At the r2SCAN level, Au₇Al₂Sn₂ (space group No. 2) shows a bulk modulus of 90 GPa.

At the r2SCAN level, SrPtF₆ (space group No. 163) shows a bulk modulus of 18 GPa.

According to r2SCAN, TiNb₆Rh₂ (space group No. 12) has a bulk modulus of 194 GPa.

According to r2SCAN+rVV10, MgCdGe₂As₄ (space group No. 82) has a bulk modulus of 63 GPa.

According to r2SCAN, Ca2Cu6P5 (space group I4/mmm) has a bulk modulus of 107 GPa.

At the r2SCAN+rVV10 level, Ge₂AsTe₆ (space group No. 15) shows a bulk modulus of 36 GPa.

According to r2SCAN, LaNiZn₂Ga (space group No. 44) has a bulk modulus of 86 GPa.

According to r2SCAN, YCu₃O₂(SeO₃)₂Cl (space group No. 59) has a bulk modulus of 94 GPa.

According to r2SCAN, Y2RhPtSi4 (space group Amm2) has a bulk modulus of 135 GPa.

According to r2SCAN, AgMnTaS4 (space group Imma) has a bulk modulus of 69 GPa.

At the r2SCAN level, Ca6Si2O (space group Fm-3m) shows a bulk modulus of 48 GPa.

At the r2SCAN level, MgPdCuAu (space group No. 47) shows a bulk modulus of 134 GPa.

At the r2SCAN level, RbCuPdF₅ (space group No. 62) shows a bulk modulus of 37 GPa.

According to r2SCAN, Zr4PtCu (space group I422) has a bulk modulus of 131 GPa.

According to r2SCAN+U, cubic perovskite KMnCl₃ has a bulk modulus of 36 GPa.

According to r2SCAN, α-ZnP₂O₆ (space group No. 15) has a bulk modulus of 86 GPa.

At the r2SCAN+rVV10 level, HS₂IO₈ (space group No. 14) shows a bulk modulus of 21 GPa.

At the r2SCAN level, Ba2ScZn3Sn4 (space group P-4m2) shows a bulk modulus of 49 GPa.

At the r2SCAN+rVV10 level, BiSn₃Se₆ (space group No. 11) shows a bulk modulus of 31 GPa.

According to r2SCAN+rVV10, La₈AsSe₃S₄ (space group No. 166) has a bulk modulus of 80 GPa.

At the r2SCAN level, TiFeSi (space group No. 189) shows a bulk modulus of 159 GPa.

At the r2SCAN level, Tm₂Ni₃Si₅ (space group No. 72) shows a bulk modulus of 149 GPa.

At the r2SCAN+rVV10 level, Cs3BeBr5 (space group I4/mcm) shows a bulk modulus of 15 GPa.

At the r2SCAN level, Ti₈TaBi₂ (space group No. 12) shows a bulk modulus of 112 GPa.

According to r2SCAN, YFe₄Al₈ (space group No. 139) has a bulk modulus of 118 GPa.

In experiments on Ga2Te2Se (defect zincblende, aperiodic 2D vacancy structures, F-43m), the bulk modulus is 38 GPa (powder, 300 K, high-pressure X-ray diffraction in diamond anvil cell). At the r2SCAN+rVV10 level, Ga₂Te₂Se (space group No. 9) shows a bulk modulus of 30 GPa.

At the r2SCAN level, Sc₅CBi₂Sb (space group No. 123) shows a bulk modulus of 76 GPa.

According to r2SCAN+U, LaCrSeO₆ (space group No. 163) has a bulk modulus of 156 GPa.

According to r2SCAN+U, Sr₂CrVO₆ (space group No. 225) has a bulk modulus of 185 GPa.

At the r2SCAN level, Zr5Si (space group Cmmm) shows a bulk modulus of 102 GPa.

At the r2SCAN level, Heusler Pd2HfAl (space group Fm-3m) shows a bulk modulus of 169 GPa.

According to r2SCAN, Mg3RuRh2Ga3 (space group P-62m) has a bulk modulus of 120 GPa.